Computed values

Q: What does HSE06 give for tetragonal Mg₃AuAg₂ [P4/mmm]?
A: The volume is 18.2 Å³/atom.

Task: estimate the PET-OMAD-S (machine-learned potential) result for CaScSb [P4/nmm].
Answer: volume 26.3 Å³/atom

Task: estimate the r2SCAN result for orthorhombic In₃TiAl₂Sb₆ [Pmm2] (remark: doubtful: the cell isn't fully relaxed).
Answer: volume 32.7 Å³/atom

In experiments on unstrained WS2 (P63/mmc), the volume is 17.68 Å³/atom (diffraction).
Q: What does r²SCAN+D3(BJ) give for tungstenite (tungsten disulfide) [P6₃/mmc] (under uniaxial strain of +2.25% in the [11-20] direction)?
A: The volume is 18.2 Å³/atom.

Task: estimate the AM05 result for orthorhombic Hf₂TaSi₆ [C222].
Answer: volume 15.1 Å³/atom

Task: estimate the PET-OMAD-S (machine-learned potential) result for orthorhombic ordered Cs₀.₂Rb₀.₈Cl [Immm].
Answer: volume 36.2 Å³/atom

Q: What does Stillinger-Weber (force field) give for rhombohedral Hg₄Zn₃Se₂Te₅ [R3m]?
A: The volume is 29.6 Å³/atom.

Task: estimate the r2SCAN result for orthorhombic Cu₂CdPbS₂Te₂ [Fmm2] (under 2 GPa).
Answer: volume 25.5 Å³/atom

Task: estimate the rVV10 result for trigonal RuTeF [P3m1].
Answer: volume 19.1 Å³/atom

Task: estimate the r²SCAN+D3(BJ) result for rhombohedral Y₂SeH₄ [R-3m].
Answer: volume 12.4 Å³/atom

Task: estimate the PBEsol result for rhombohedral Sc₃In₃HfSe₈ [R-3m].
Answer: volume 25.3 Å³/atom

Task: estimate the PBEsol result for Ba5CaGa2O2 [I4/mmm].
Answer: volume 29.0 Å³/atom

Task: estimate the HSE06 result for orthorhombic ordered Mo₀.₅W₀.₅Ge₂ [Cmmm] (under 6 GPa).
Answer: volume 14.5 Å³/atom

Task: estimate the HSE06 result for orthorhombic Zr₃CuAu₅Al₃ [Imm2].
Answer: volume 17.5 Å³/atom

Task: estimate the PBEsol+D4+SOC result for NaTe [Pbam].
Answer: volume 27.1 Å³/atom

Task: estimate the PBEsol result for monoclinic Ni₄CuAgAl₆ [C2/m].
Answer: volume 12.6 Å³/atom

Q: What does PET-OMat-S (machine-learned potential) give for orthorhombic LaCuSnS₃ [Ama2]?
A: The volume is 24.5 Å³/atom.

Q: What does PBEsol give for FeIrRhGe [F-43m]?
A: The volume is 13.4 Å³/atom.

Q: What does PBEsol give for MgCdZnTe3 [P1]?
A: The volume is 31.7 Å³/atom.

Q: What does HSE06 give for cubic CuPd₂Sn [Fm-3m]?
A: The volume is 15.5 Å³/atom.

Q: What does PET-MAD-S 1.6 (machine-learned potential) give for rhombohedral In₂GaAl₂N₅ [R3m]?
A: The volume is 12.6 Å³/atom.

Task: estimate the HSE06 result for tetragonal ordered Mg₀.₅Hg₀.₅Te [I-42d].
Answer: volume 34.5 Å³/atom

Task: estimate the HSE06 result for CuAgHgSnS4 [I-4] (+2.25% biaxial strain in the (001) plane).
Answer: volume 23.4 Å³/atom

Task: estimate the revTPSS result for tetragonal Zr₂PdNiCu₂In₂ [P-4m2].
Answer: volume 16.1 Å³/atom

Task: estimate the PBEsol result for monoclinic Cd₂Hg₂SeS₂Te [Pm].
Answer: volume 28.0 Å³/atom

As measured, Li2AuGa (F-43m) has a volume of 14.81 Å³/atom (diffraction).
Q: What does PBEsol give for cubic Li₂AuGa [F-43m]?
A: The volume is 14.5 Å³/atom.

Task: estimate the SG4 result for Ga3BP4 [Amm2].
Answer: volume 17.6 Å³/atom

Task: estimate the HSE06+D3(BJ) result for monoclinic BaBi₂O₄ [C2/m] (under 3 GPa).
Answer: volume 17.0 Å³/atom

Task: estimate the PBEsol+D3 result for monoclinic Na₂HOBr [P2₁/m].
Answer: volume 16.0 Å³/atom

Task: estimate the r2SCAN result for tetragonal V₄MoAl [P4/mmm] (under 2 GPa).
Answer: volume 13.8 Å³/atom

Q: What does r2SCAN give for rhombohedral Cd₃HgSeTe₃ [R3m]?
A: The volume is 33.7 Å³/atom.

Task: estimate the r2SCAN result for orthorhombic Al₂Ga₂P₂AsSb [Pmm2].
Answer: volume 23.0 Å³/atom